Compound	Symmetry	System	observed	Method	Remark	Result
Ta₃W₃Mo₂	Immm, orthorhombic	-2.4% strain applied along the [001] axis	-	WC	-	density of states within about 0.2 eV of the Fermi energy 0.480 states/eV per atom
TiSe₂	R-3m, rhombohedral	(0001)-plane biaxial strain: +2.4%, cell clamped out of plane	-	rev-vdW-DF2	doubtful: the average over energy may be far from the value at the Fermi level itself, and can even change the other way	density of states within about 0.2 eV of the Fermi energy 0.292 states/eV per atom
CoSn	C2/m, monoclinic	-	-	HSE12	-	density of states within about 0.2 eV of the Fermi energy 0.317 states/eV per atom
CoCu₂Al₄	C2/m, monoclinic	biaxially strained by +2% in the (001) plane	-	DFT (PBEsol)	-	density of states within about 0.2 eV of the Fermi energy 0.527 states/eV per atom; elastic strain energy 5.278 meV/atom; mean biaxial stress (tension positive) 2.733 GPa
FeRh	Pmma, orthorhombic	-	FeRh (Pm-3m): ordered moment 3.3 μB (for Fe, in the antiferromagnetic phase, by neutron diffraction)	PBEsol+SOC	not the ground state	density of states within about 0.2 eV of the Fermi energy 1.570 states/eV per atom; largest on-site spin moment 1.993 μB; magnitude of the largest atomic orbital magnetic moment 0.073 μB
TaCo₂Cu	Fm-3m, cubic	-	-	HSE06 hybrid DFT	-	density of states within about 0.2 eV of the Fermi energy 0.144 states/eV per atom
La₂YSbP	Pmc2₁, orthorhombic	-	-	r2SCAN meta-GGA	-	density of states within about 0.2 eV of the Fermi energy 0.878 states/eV per atom
Mo₈Cr	I4/mmm, tetragonal	biaxially strained by +1% in the (001) plane	-	r2SCAN+rVV10	-	density of states within about 0.2 eV of the Fermi energy 0.577 states/eV per atom; elastic strain energy 5.390 meV/atom; mean biaxial stress (tension positive) 5.510 GPa
FeCoAl2	P4/mmm	-	-	WC	-	density of states within about 0.2 eV of the Fermi energy 0.780 states/eV per atom; ⟨vF⟩ 2.918 10⁵ m/s; spin polarization around the Fermi energy -49.55 %; largest on-site spin moment 0.399 μB; magnetocrystalline anisotropy energy (positive for an easy axis) 0.025 meV/atom; magnetocrystalline anisotropy energy density (positive for an easy axis) 0.346 MJ/m³
Fe₆SiN₂	P-31m, trigonal	under 15 GPa	-	SOGGA	-	density of states within about 0.2 eV of the Fermi energy 0.966 states/eV per atom; spin polarization around the Fermi energy -35.65 %; largest on-site spin moment 1.266 μB
HfFeNi₆	P4/mmm, tetragonal	+2% strain applied along the [001] axis	-	DFT (PBEsol)	-	density of states within about 0.2 eV of the Fermi energy 0.577 states/eV per atom; spin polarization around the Fermi energy -36.18 %; largest on-site spin moment 3.037 μB; elastic strain energy 2.291 meV/atom; uniaxial stress σ (positive in tension) 3.366 GPa
Al₂Y₃	P4/mmm, tetragonal	under 6 GPa	-	r2SCAN meta-GGA	-	density of states within about 0.2 eV of the Fermi energy 0.610 states/eV per atom
HfZr4Ag	P4/mmm	-	-	DFT (PBEsol)	-	density of states within about 0.2 eV of the Fermi energy 1.071 states/eV per atom; Hill-averaged shear modulus GH 39.88 GPa; modulus of elasticity (Hill average) 106.1 GPa; c11 159.9 GPa; c12 55.35 GPa; c13 92.86 GPa
VZrCN	P4mm	-	-	r2SCAN meta-GGA	-	density of states within about 0.2 eV of the Fermi energy 0.497 states/eV per atom
GaAlNBi	Pmn2₁, orthorhombic	-	-	r2SCAN+rVV10	-	density of states within about 0.2 eV of the Fermi energy 0.282 states/eV per atom
Au₃AgSn₃	Cm, monoclinic	-	-	AM05	-	density of states within about 0.2 eV of the Fermi energy 0.349 states/eV per atom
LuAlC	Cmcm, orthorhombic	-	-	HSE06 hybrid DFT	-	density of states within about 0.2 eV of the Fermi energy 0.079 states/eV per atom
Au₂Sb₃	P6₃/mmc, hexagonal	-	-	r2SCAN meta-GGA	-	density of states within about 0.2 eV of the Fermi energy 0.476 states/eV per atom; c11 83.90 GPa; c12 95.75 GPa; c13 78.64 GPa; c33 88.01 GPa; c44 -18.43 GPa
MoPtSe₃Te	Cm, monoclinic	under 1.5 GPa	-	vdW-DF-C09	-	density of states within about 0.2 eV of the Fermi energy 0.673 states/eV per atom
CaNiSn	P4/nmm	-2% uniaxial strain along [001]	-	TPSS	-	density of states within about 0.2 eV of the Fermi energy 0.713 states/eV per atom
Sc₅As₄Se	Immm, orthorhombic	-	-	MS0	-	density of states within about 0.2 eV of the Fermi energy 0.189 states/eV per atom
VSi₃C₄	R3m, rhombohedral	-	-	DFT (PBEsol)	-	density of states within about 0.2 eV of the Fermi energy 0.329 states/eV per atom; spin polarization around the Fermi energy -8.95 %; largest on-site spin moment 0.378 μB
InAlNSb	P3m1, trigonal	-	-	r2SCAN+D3(BJ)	-	density of states within about 0.2 eV of the Fermi energy 0.190 states/eV per atom
Ni3AgSn2Sb	Cm	+1.5% biaxial strain in the (100) plane	-	optB86b-vdW	-	density of states within about 0.2 eV of the Fermi energy 0.470 states/eV per atom